DFT results

Al2TeSe, Te_{Se}× in a sheet, calculated in a cell of 36 atoms
functional: DFT-PBEsol
remark: doubtful
electron affinity (EA): 3.7 eV

SbVS4 (P-6m2, no. 187), Ti_{V}, substituted fraction x = 1/4
functional: PBE+D3(BJ)
lattice parameter a: 3.378 Å
unit-cell parameter c: 11.76 Å
average distance from the impurity site to the 6 nearest atoms: 2.458 Å
atomic volume change ΔΩ/Ω_0: 0.798 %

Cd3ZnS2Se2 (11-20) (R3m, no. 160), film thickness 10.3 Å
functional: DFT-PBEsol
mean nearest-neighbour distance: 2.461 Å
height difference between the highest and lowest nuclei in the film: 9.103 Å
minimum interatomic distance: 2.250 Å

Ta3NbCr2N6 (P3)
functional: DFT-PBEsol
D_calc: 10.81 g/cm³
mean nearest-neighbour distance: 2.006 Å
lattice parameter a: 5.084 Å
unit-cell parameter c: 5.652 Å
average distance between Nb and its 3 nearest neighbours: 2.131 Å
average distance between Cr and its 3 nearest neighbours: 1.990 Å

Na2Al2SiGe (P4mm, no. 99)
functional: DFT (LDA)
density of states within about 0.4 eV of the Fermi energy: 0.155 states/eV per atom

Nb2CN (P4/mmm, no. 123)
functional: revPBE
volume: 11 Å³ per atom

Hf2ZrS6 (C2/m)
functional: PET-OMat-S+D3(BJ) (machine-learned potential)
formation enthalpy: -1.7 eV/atom

ScAlN2 (110) (P4/mmm, no. 123), film thickness 8.7 Å
functional: DFT-HSE06
ionization potential: 4.3 eV

MoSSe (P-3m1, no. 164), two-dimensional crystal, 3 ML
functional: rev-vdW-DF2
remark: doubtful
electron affinity (EA): 4.1 eV

HfZrN2 (110) (P4/mmm, no. 123), film thickness 4.6 Å
functional: DFT-PBE
workfunction: 2.8 eV

Hf2TiC2O (I4/mmm, no. 139)
functional: WC
remark: doubtful: it includes the strain energy of another functional's geometry
formation enthalpy: -1.6 eV/atom

Ag5Pb2O6 (P-31m, no. 162), H_{i}×, relative to the pure elements, supercell of 26 atoms
functional: DFT (LDA)
remark: doubtful: it includes the strain energy of another functional's geometry
defect formation enthalpy ΔH_f: -1.0 eV

RbAuO2 (100) (Cmcm, no. 63), film thickness 9.4 Å
functional: DFT-PBEsol
ionization potential: 3.6 eV

W2Se3Te (P3m1, no. 156), V_{Te}×, calculated in a cell of 24 atoms
functional: rev-vdW-DF2
mean radial displacement of the defect's first coordination shell (positive outward): -0.125 Å
maximum host-atom displacement: 0.162 Å

InGaAl2As2Sb2 (Fmm2, no. 42)
functional: DFT-PBE
remark: doubtful: the gap is so narrow that the bands may be inverted
electron effective mass: 0.03 m0

FeSb2 (001) (Pnnm, no. 58), film thickness 7.8 Å
functional: DFT-PBEsol
remark: doubtful
workfunction: 4.4 eV

beta-Sn3N4 (P6_3/m, no. 176)
functional: DFT-PBE
remark: doubtful
Voigt–Reuss–Hill shear modulus: 34.55 GPa
aggregate Young's modulus Y (VRH): 93.35 GPa
C11: 138.6 GPa
C12: 93.49 GPa
C13: 61.45 GPa
C33: 239.3 GPa
experiment: Sn3N4 (γ, spinel, Fd-3m): shear modulus 64 GPa (nanoindentation)

tetrataenite (NiFe), (110) surface plane, film thickness 10.5 Å
functional: DFT-r2SCAN
remark: doubtful
spin polarization near the Fermi level: -66.93 %

Ga2TeSe (R3m, no. 160), -1% biaxial strain in the (0001) plane, indexed on the ordered cell
functional: PBE+D3(BJ)
lattice parameter a: 3.899 Å
unit-cell parameter c: 24.48 Å

Li6O2ClBr (P4/mmm), neutral Br vacancy, 40-atom cell
functional: HSE06@PBE
computed largest energy gap near the Fermi level: 3.070 eV
computed gap between the highest occupied and lowest unoccupied levels: 1.016 eV
total magnetic moment per cell: 1 μ_B
largest local spin magnetic moment μ_spin: 0.010 μ_B

Ba2TiNbO6 (P4/mmm), neutral Ba interstitial, 30-atom cell, from the pure elements
functional: DFT-PBEsol
remark: doubtful
defect formation enthalpy ΔH_f: 10.5 eV

Sr (Fm-3m)
functional: DFT-PBE
Voigt–Reuss–Hill shear modulus: 5.98 GPa
aggregate Young's modulus Y (VRH): 15.42 GPa
C11: 15.35 GPa
C12: 10.55 GPa
C44: 10.84 GPa
isotropic Poisson ratio (VRH): 0.288
experiment: shear modulus 6.03 GPa, Young's modulus 15.7 GPa, C11 14.7 GPa (single crystal, 298 K), C12 12.04 GPa (from measured phonon spectra), C44 9.9 GPa (from measured phonon spectra), Poisson's ratio 0.28 (fcc, polycrystal)

HfZrGe2S2 (P4mm, no. 99), P_{S} (next to 4 Hf and 1 Zr), substituted fraction x = 1/8
functional: DFT-PBE
density of states within about 0.4 eV of the Fermi energy: 0.168 states/eV per atom

TaNbC (P3m1), Pb substituting for Ta, 25% Pb
functional: DFT-PBEsol
density of states within about 0.4 eV of the Fermi energy: 0.406 states/eV per atom

IrPtSi2 (Pmn2_1, no. 31)
functional: PET-OMat-S (machine-learned potential)
volume: 15 Å³ per atom

orthorhombic GeS, two-dimensional crystal, number of layers: 1
functional: HSE06@PBE
ionization potential: 5.3 eV
experiment: GeS (orthorhombic layered, Pnma): ionisation energy 5.74 eV (XPS)

SrBi3, (111) slab, ≈12 Å thick, Bi → Sn substitution at the outermost Bi sites
functional: PW91
remark: doubtful
density of states within about 0.2 eV of the Fermi energy: 0.694 states/eV per atom

YInAl2O6 (R32, no. 155)
functional: LAK
orientationally averaged effective hole mass (harmonic average): 0.843 m0

LiAg2Ga (110) (Fm-3m, no. 225), film thickness 6.8 Å
functional: SevenNet-l3i5 (machine-learned potential)
surface energy: 0.7 J m-2

TiNbSi4 (F222), Zr substituting for Ti, 1 in 6
functional: DFT-PBE
remark: doubtful: it includes the strain energy of another functional's geometry
substitution energy E_sub: 0.1 eV

HfMoN2 (P-6m2, no. 187), N_{i}×, calculated in a cell of 36 atoms
functional: DFT-PBEsol
density of states within about 0.4 eV of the Fermi energy: 0.442 states/eV per atom

Y2Sc2AlPN4 (Imm2), neutral Y vacancy (site 2 of 2), 30-atom cell
functional: LAK
remark: doubtful
total magnetic moment per cell: 0.956 μ_B
largest local spin magnetic moment μ_spin: 0.230 μ_B